tetragonal In2Te5 (I4/m) was studied in mBJ, where its theoretical bandgap equals 1.50 eV.
Within TASK, tetragonal Al4CO4 (I-4) is found to have a harmonic mean of the directional hole effective masses of 5.214 m_e.
Within PBEsol, rhombohedral LuRhH6 (R-3m) is found to have a bulk modulus B of 89 GPa.
rhombohedral Sn5Ge2Si3 (R3m) was studied in PET-MAD-S 1.6 (machine-learned potential), where its G_Hill equals 24.74 GPa, its Hill Young's modulus EH equals 64.04 GPa, its C11 equals 82.69 GPa, its C12 equals 33.81 GPa, its C13 equals 32.48 GPa and its C33 equals 105.8 GPa.
trigonal O (P3221) was studied in rVV10 (remark: doubtful: it relaxed to a cell whose proportions differ from the given one's by over 8%; without LO-TO splitting), where its ω_max(Γ) equals 949 1/cm.
Within r2SCAN, HfVPd2Si4 (P4/mmm) is found to have an electronic DOS in a window of about ±0.2 eV centered on the Fermi energy of 0.494 states/eV per atom.
Within PET-OMat-S (machine-learned potential), MnFe2Si (Fm-3m) (+1.5% uniaxial strain along [001], other dimensions held) is found to have a strain energy per atom of 2.873 meV per atom and a longitudinal stress in uniaxial tension (+) or compression (−) of 5.609 GPa.
Within r2SCAN, rhombohedral Au3InSnBi (R3) is found to have an E_form of -0.04 eV/atom.
Within HSE12, tetragonal SnSi3 (P-4m2) is found to have an atomic volume of 23.1 A^3/atom.
Within PBEsol, monoclinic Ca2AlGeP (P21/m) (remark: without LO-TO splitting) is found to have an ω_max(Γ) of 375 1/cm.
tetragonal MgO (P42/mnm) (ε_[110] = -1.5%, uniaxial) was studied in r2SCAN, where its strain energy per atom equals 1.418 meV per atom and its longitudinal stress in uniaxial tension (+) or compression (−) equals -2.126 GPa.
rhombohedral Mg3ZnO4 (R-3m) (ε_[1-100] = +0.8%, uniaxial) was studied in HSE06+BSE, where its electron–hole binding energy of the lowest direct excitonic state equals 0.571 eV and its RI at 589 nm (incl. excitons) equals 1.902.
Within PBEsol, tetragonal CdSnN2 (I-42d) (remark: without LO-TO splitting) is found to have an ω_max(Γ) of 651 1/cm.
Within r2SCAN, hexagonal MnGe (P6/mmm) (using the MnSn cell parameters) is found to have a theoretical bandgap of 0.00 eV. Experiment gives unstrained MnGe (P213) a band gap of 0 eV (a metal, no gap).
In2GaAsSb2 (P3m1) (-0.75% biaxial strain in the (0001) plane) was studied in SG4, where its softest optical mode frequency at q = 0 (negative if unstable) equals 20.75 1/cm.
Within PBEsol, orthorhombic InBAl3Sb5 (Imm2) is found to have a bulk modulus B of 57 GPa.